r2SCAN+rVV10 run on 2H-BaNiO₃, Ca_{Ba}, sublattice concentration 1/6 finished: calculated maximum bandgap in the neighbourhood of the Fermi energy = 1.719 eV, calculated gap between the highest occupied and lowest unoccupied levels = 1.719 eV
GAM run on tetragonal Ir₂ZnGa (P4/mmm), Oᵢ×, 32-atom supercell, referenced to the pure elements (remark: doubtful: it includes the strain energy of another functional's geometry) finished: formation energy = 3.56 eV
DFT-LDA run on rhombohedral YScSe₂(112̄0) slab (R3m), slab thickness = 5.7 Å (remark: doubtful: it includes the strain energy of another functional's geometry) finished: specific surface energy = 1.16 J m-2
DFT (PBEsol) run on triclinic Zr₃Nb₅C₄N₄ (P1), C_{N}× (site 2 of 4), 32-atom supercell, referenced to the pure elements finished: formation energy = 1.93 eV
MACE-MPA-0 (machine-learned potential) run on orthorhombic Ba₂LaAcO₄I₂ (Amm2) finished: E_f = -2.94 eV/atom
r2SCAN meta-GGA run on ZrGe (Pnma), Si substituting for Ge, 1 in 16 finished: substitutional energy = -0.17 eV
r2SCAN meta-GGA run on monoclinic CoPdNi(100) slab (C2/m), slab thickness = 10.6 Å finished: density of states within about 0.2 eV of the Fermi energy = 0.887 states/eV per atom, near-EF spin polarization = -69.22 %, maximum spin magnetic moment on a single atom = 2.134 μ_B
rMS-RPBEl run on Ta2W3MoN6 (P3m1) finished: density of states within about 0.4 eV of the Fermi energy = 0.611 states/eV per atom
DFT (PBEsol) run on rhombohedral Ce₃AlC (R3̄m), Ga_{Al}, sublattice concentration 1/7 finished: density of states within about 0.4 eV of the Fermi energy = 2.835 states/eV per atom, near-EF spin polarization = 24.90 %, total magnetic moment per cell = 8.492 μ_B, maximum spin magnetic moment on a single atom = 0.312 μ_B
DFT (PBEsol) run on monoclinic Pd₅Au₂Sb (C2/m), Oᵢ×, 32-atom supercell, referenced to the pure elements finished: formation energy = 0.94 eV
r2SCAN+SOC run on monoclinic CuGaOS(001) slab (P2₁/c), slab thickness = 5.9 Å (remark: doubtful: it includes the strain energy of another functional's geometry) finished: specific surface energy = 0.68 J m-2
HSE06 hybrid DFT run on rhombohedral InNbO₃ (R3̄) (remark: doubtful: it includes the strain energy of another functional's geometry) finished: E_f = -2.15 eV/atom
optB88-vdW run on TaWSSe3 (P3m1), neutral W vacancy (next to 6 Se), 36-atom cell finished: density of states within about 0.4 eV of the Fermi energy = 0.589 states/eV per atom
HSE06 hybrid DFT run on monoclinic B₄PAs₂Sb(010) slab (Cm), slab thickness = 6.8 Å finished: electron affinity (EA) = 4.53 eV
SevenNet-0 (machine-learned potential) run on Hf2S3 (R-3), neutral Hf vacancy (site 1 of 3), 30-atom cell, S-rich finished: formation energy = -3.13 eV
B3LYP run on M'-type YTaO₄ finished: calculated maximum bandgap in the neighbourhood of the Fermi energy = 5.926 eV, calculated gap between the highest occupied and lowest unoccupied levels = 5.926 eV; vs measured: optical gap 5.1 eV (at an unstated temperature, from absorption and luminescence, on a powder)